Simulation summary

| Compound | Space group | experiment | Functional | Remark | Result |
|---|---|---|---|---|---|
| double perovskite Ca2MgWO6 | - | highest zone-centre phonon = 836 cm⁻¹ (powder, Raman) | r2SCAN | without LO-TO splitting | highest-frequency Γ mode without LO–TO splitting 832 1/cm |
| (C3H7N6)2Cl2·H2O | Cmc21 | volume = 9.78 Å³/atom (210 K, diffraction) | r2SCAN+D4 | - | atomic volume 9.4 Å^3/atom |